Formula, Symmetry, Case, Functional, Remark, Result, experiment
Nb2Cu2B, P-1, -, r2SCAN, -, calculated VBM–CBM gap 0.00 eV, -
triclinic NiSc3O6, P-1, -, HSE06, -, V/N 11.1 Å³ per atom, -
trigonal Co2Al2S5, P3m1, -, r²SCAN+rVV10, -, formation energy from the elements -0.84 eV atom⁻¹, -
TmCuO3, Pnma, -, r²SCAN+U, -, volumetric mass density 8.91 g/cm3; energy relative to competing phases 62 meV atom⁻¹, -
tetragonal RaAcGe3, I-42d, -, HSE06, -, magnetization M 0.00 μ_B/atom, -
rhombohedral BaFe2TiO6, R3m, -, r²SCAN+U, -, formation energy from the elements -2.52 eV atom⁻¹, -
Cs2PtGe3, P-62m, -, r2SCAN, -, formation energy from the elements -0.31 eV atom⁻¹, -
millerite (NiS), -, -, r²SCAN+rVV10, the magnetic order is undecided, largest atomic magnetic moment 0.29 μB; magnetisation μ0M 0.00 T; absolute value of the spin polarization at EF 0.00 %; energy of the lowest non-ferromagnetic order relative to the ferromagnetic state -1.1 meV per magnetic atom, "NiS (P63/mmc): ordered moment = 1.66 μB (for Ni, 4.2 K, neutron powder diffraction)"
triclinic Bi2FePdO6, P-1, -, r²SCAN+U+rVV10, -, largest atomic magnetic moment 3.84 μB; magnetisation μ0M 0.00 T; energy of the lowest non-ferromagnetic order relative to the ferromagnetic state -99 meV per magnetic atom, -
monoclinic Mg14Cd4Ni3O21, C2/m, -, r²SCAN+U, -, V/N 10.0 Å³ per atom, -
orthorhombic Fe2CH4S3, Cmcm, -, r²SCAN+rVV10, -, formation energy from the elements -0.32 eV atom⁻¹, -
hexagonal Te2Se, P63mc, -, "HSE06, with r²SCAN's spin-orbit correction", -, calculated band gap Eg in the photovoltaic cell 0.49 eV, -
monoclinic SrFe2O5, Pm, -, r²SCAN+U, -, calculated VBM–CBM gap 0.00 eV, -
ZnNbF6, Pnma, -, r2SCAN, the magnetic order is undecided, magnetization M 0.00 μ_B/atom, -
cubic Ti3Cu2Al, Fd-3m, -, r2SCAN, -, V/N 15.0 Å³ per atom, -
tetragonal SrW5Si3, I4/mmm, -, r2SCAN, -, volumetric mass density 11.30 g/cm3; energy relative to competing phases 154 meV atom⁻¹; E_coh 6.25 eV atom⁻¹; total density of states (TDOS) at EF 0.45 per eV per atom, -
orthorhombic NiPd2 (210) surface, Pnma, -, r2SCAN, -, work function φ 4.82 eV, -
rhombohedral V8O9, R-3c, -, r²SCAN+U, -, formation energy from the elements -2.21 eV atom⁻¹, -
hexagonal ZrZnBi2, P6mm, -, r²SCAN+rVV10, -, volumetric mass density 9.00 g/cm3; energy relative to competing phases 336 meV atom⁻¹; E_coh 3.16 eV atom⁻¹; total density of states (TDOS) at EF 0.59 per eV per atom, -
Na4CdOF4, P42/m, (120) surface, r2SCAN, -, ionization energy 4.48 eV, -
monoclinic InTiO, C2, -, r2SCAN, -, V/N 15.9 Å³ per atom, -
monoclinic RhVS4, P21/m, -, r²SCAN+rVV10, -, V/N 16.8 Å³ per atom, -
orthorhombic BCN, Imm2, -, r2SCAN, -, bulk modulus B 403 GPa, -
Sm2MoMn3Ge4, C222, -, r2SCAN, 4f levels left out, calculated VBM–CBM gap 0.00 eV, -
monoclinic Pd5Te, C2/m, -, "PBEsol+DMFT at 600 K with a fixed double counting, paramagnetic", -, DMFT bandgap Eg in the PM phase 0.0 eV; correlation-induced mass enhancement calculated with DMFT 1.07; Sommerfeld parameter γ per f.u. in dynamical mean-field theory (DMFT) 7.2 mJ/(mol K²); maximum DMFT instantaneous local moment √⟨m_z²⟩ 0.66 μB; largest persistent on-site moment along one axis in the paramagnetic DMFT solution 0.03 μB, "Pd5Te (phase not stated): band gap = 0 eV (a metal, no gap)"
tetragonal MgFe3Cu2Al4, P4/mmm, NSP calculation, r²SCAN+rVV10, -, formation energy from the elements -0.13 eV atom⁻¹, -
tetragonal Co4Rh (101) surface, I4/m, -, r2SCAN, -, work function φ 4.45 eV, -
trigonal MgPdCu, P3m1, -, r2SCAN, -, volumetric mass density 7.48 g/cm3; energy relative to competing phases 108 meV atom⁻¹; E_coh 3.61 eV atom⁻¹; total density of states (TDOS) at EF 0.31 per eV per atom, -
monoclinic SrTa3O4, C2/m, -, r2SCAN, -, V/N 14.5 Å³ per atom, -
trigonal NiIn4C2, P-3, -, r2SCAN, -, formation energy from the elements -0.04 eV atom⁻¹, -
BaTcO3, Pm-3m, (210) surface, r2SCAN, -, surface energy σ 1.55 J/m², -
monoclinic Sr3LaWN5, P21/c, -, r2SCAN, -, calculated VBM–CBM gap 2.17 eV, -